Computed values

Task: estimate the r²SCAN+D3(BJ) result for copper gallium selenide (CuGaSe₂) (space group Ibam).
Answer: calculated energy band gap 1.28 eV
In the lab, CuGaSe2 (chalcopyrite, I-42d) shows a band gap of 1.67 eV (direct).

Q: What does HSE06 give for ordered In₀.₇₅Ga₀.₂₅P (space group I4̄2m) (with the lattice vectors of In₃GaAs₄)?
A: The calculated energy band gap is 0.93 eV.
In the lab, In0.75Ga0.25P (P63mc) shows a band gap of 1.6 eV (nanostructure, 10 K, photoluminescence assigned to band-to-band emission).

Q: What does PET-OMat-S (machine-learned potential) give for Mn₂Ga₂Si (space group P3̄m1)?
A: The V/N is 14.5 A^3/atom.

Task: estimate the PBEsol result for NbFeAs (space group P6̄2m) (remark: not the ground state).
Answer: V/N 13.7 A^3/atom

Q: What does PET-OMat-S+D3(BJ) (machine-learned potential) give for zinc-blende gallium(III) nitride (+0.8% uniaxial deformation along [110])?
A: The V/N is 11.6 A^3/atom.
Measurements on unstrained GaN (P63mc) find a volume of 11.52 Å³/atom (diffraction).

Q: What does SevenNet-l3i5 (machine-learned potential) give for SbGaF6 (space group R-3)?
A: The incompressibility is 17 GPa.

Task: estimate the PBEsol result for Ta₄RhFe₃ (space group P4/mmm).
Answer: V/N 14.4 A^3/atom

Q: What does PET-OMat-S+D3(BJ) (machine-learned potential) give for Rb₂LiAsF₆ (space group Fm3̄m) (-1.2% uniaxial deformation along [001])?
A: The V/N is 14.9 A^3/atom.

Task: estimate the PET-OMat-S (machine-learned potential) result for PbSn₄HgSe₆ (space group P2/m) (remark: without LO-TO splitting).
Answer: top zone-centre optical mode 150 cm^-1

Q: What does PBEsol give for MgRuIn (space group Amm2)?
A: The incompressibility is 118 GPa.

Q: What does LDA give for Pt2Ni3TiAl6 (space group Amm2) (+1.5% uniaxial strain along [100]) (remark: doubtful: the average over energy may be far from the value at the Fermi level itself, and can even change the other way)?
A: The density of states within about 0.4 eV of the Fermi energy is 0.474 states/eV per atom.

Q: What does r²SCAN+D3(BJ) give for SbB₂NAs₂ (space group Imm2) (at 3 GPa)?
A: The d_max from B to its first coordination shell is 2.034 Å and the (V − V_0)/V_0 is -3.406 %.

Q: What does PBEsol+SOC give for CrTiSiC₃ (space group P3m1) (with the lattice vectors of WTiSiC₃)?
A: The magnetic moment is 0.32 Bohr magnetons per atom.

Task: estimate the r²SCAN result for tungsten digermanide (WGe₂) (space group I4/mmm) (+3.6% (001) biaxial strain).
Answer: strain perpendicular to the (001) plane -1.379 %

Q: What does PBEsol+DMFT give for MoZr2Se3Te3 (space group P3m1)?
A: The calculated energy band gap is 0.00 eV.

Task: estimate the HSE06 result for InYTe2 (space group P4/mmm) (remark: doubtful: it includes the strain energy of another functional's geometry).
Answer: heat of formation -0.95 eV/atom

Task: estimate the SevenNet-l3i5 (machine-learned potential) result for Cu₂CdS₄ (space group I4₁/a) (remark: doubtful: it relaxed to a cell whose proportions differ from the given one's by over 8%).
Answer: V/N 18.9 A^3/atom

Q: What does PET-MAD-S 1.6+D3(BJ) (machine-learned potential) give for PTO (PbTiO₃) (space group P2₁/m)?
A: The V/N is 14.9 A^3/atom.
Experimentally, PbTiO3 (P4mm) has a volume of 12.67 Å³/atom (158 K, diffraction).

Q: What does G0W0+BSE give for PbGaBO₄ (space group Pnma)?
A: The BSE refractive index at 589 nm is 2.173.

Q: What does LDA give for rock-salt YN (space group Fm-3m) (+1.6% biaxial strain in the (110) plane)?
A: The strain energy E_s is 8.226 meV per atom and the direction-averaged in-plane stress σ_ip (positive for tension) is 6.185 GPa.

Q: What does r²SCAN give for CsRb3S2 (space group P-4m2)?
A: The calculated energy band gap is 2.23 eV.

Q: What does HSE06+D3(BJ) give for Hf₃S₂Te₄ (space group P3m1) (remark: doubtful: it includes the strain energy of another functional's geometry)?
A: The heat of formation is -1.24 eV/atom.

Q: What does PBEsol give for Ir₃Si (space group Fm3̄m)?
A: The heat of formation is 0.23 eV/atom.
Measurements on Ir3Si (I4/mcm) find a formation enthalpy of -36.7 kcal/mol (298 K).

Task: estimate the MACE-MPA-0 (machine-learned potential) result for chalcopyrite copper aluminium diselenide (space group I4̄2d) (+3% (100) biaxial strain).
Answer: strain energy E_s 8.755 meV per atom and direction-averaged in-plane stress σ_ip (positive for tension) 2.010 GPa